ThPt2B2C (I4/mmm): calculated and measured properties

Band gap
- calculated, SOGGA: 0.00 eV
- calculated, r2SCAN: 0.00 eV
- calculated, PBEsol: 0.00 eV
- calculated, HSE06: 0.00 eV
- calculated, r2SCAN+SOC: 0.00 eV
- measured: 0 eV (a metal, no gap)

Superconducting temperature
- calculated, anisotropic Eliashberg theory in PBEsol: 9.8 K
- calculated, isotropic Eliashberg theory in PBEsol: 8.6 K
- measured: 6 K
- measured: 6.5 K (LuNi2B2C type)

Debye temperature
- calculated, r2SCAN: 382 K
- measured: 330 K (calorimetric, low-temperature normal-state specific heat)